{"compound": "Mo3Cr2C2N3", "space_group": "#107", "method": "PBEsol", "net spin moment [Bohr magnetons per atom]": 0.4}
{"compound": "Mg4Sn3", "space_group": "Immm", "system": "at 1.5 GPa", "method": "TM", "density of states N(E) averaged over approximately EF ± 0.2 eV [states/eV per atom]": 0.403}
{"compound": "CS2", "space_group": "Pnma", "method": "DD-RSH-CAM", "calculated energy gap [eV]": 5.9}
{"compound": "SnBiSe3 (tin bismuth selenide)", "space_group": "#148", "system": "+1.6% biaxial strain in the (0001) plane", "method": "rev-vdW-DF2", "atomic volume [A^3/atom]": 30}
{"compound": "GeSi11", "space_group": "#157", "method": "GFN1-xTB (tight binding)", "bulk elastic modulus [GPa]": 82}
{"compound": "Sr2N2S", "space_group": "C2/c", "method": "r²SCAN", "mass per unit volume [g/cm^3]": 3.814, "mean nearest-neighbour distance [angstrom]": 2.079, "cell parameter a [angstrom]": 14.22, "unit-cell parameter b [angstrom]": 4.151, "unit cell dimension c [angstrom]": 7.128, "conventional unit cell angle β [degrees]": 103.1}
{"compound": "Ge2H4O2SSe", "space_group": "#7", "method": "HSE06+D3", "minimum first-shell distance around H [angstrom]": 1.510, "longest H–neighbour distance in the first coordination sphere [angstrom]": 1.520}
{"compound": "tetragonal potassium niobate", "system": "+2% biaxial strain in the (110) plane", "method": "GLLB-SC", "remark": "doubtful", "electron effective mass m* [m₀]": 0.57}
{"compound": "HgTe", "space_group": "P63/mmc", "method": "PET-OMAD-S (machine-learned potential)", "remark": "doubtful: it relaxed to a cell whose proportions differ from the given one's by over 8%", "atomic volume [A^3/atom]": 33, "experimental value": "HgTe (F-43m): volume = 34.01 Å³/atom (diffraction)"}
{"compound": "Ga4NPSb2", "space_group": "#160", "method": "BLYP", "density of states N(E) averaged over approximately EF ± 0.2 eV [states/eV per atom]": 0.147}
{"compound": "LaYSi2O7", "space_group": "#15", "system": "C2 order with 33% unlike pairs", "method": "r²SCAN", "calculated energy gap [eV]": 5.2}
{"compound": "intermetallic Ag2CuAu9", "space_group": "#12", "method": "r²SCAN", "cell parameter a [angstrom]": 14.04, "unit-cell parameter b [angstrom]": 5.814, "unit cell dimension c [angstrom]": 5.009, "mass per unit volume [g/cm^3]": 16.67, "mean nearest-neighbour distance [angstrom]": 2.840, "conventional unit cell angle β [degrees]": 90.31}
{"compound": "VNi2Te6 (vanadium nickel telluride)", "space_group": "#12", "system": "at 3 GPa", "method": "rVV10", "longest Te–neighbour distance in the first coordination sphere [angstrom]": 2.727, "volume change [%]": -6.665}
{"compound": "intermetallic HfPdHg2", "space_group": "#123", "method": "r²SCAN", "density of states N(E) averaged over approximately EF ± 0.2 eV [states/eV per atom]": 0.767}
{"compound": "TiV2TaSi4 (titanium vanadium tantalum silicide)", "space_group": "#25", "method": "BEEF-vdW", "remark": "doubtful", "density of states N(E) averaged over approximately EF ± 0.2 eV [states/eV per atom]": 0.597}
{"compound": "Mo6AlSi", "space_group": "P4/mmm", "method": "PBEsol", "atomic volume [A^3/atom]": 15}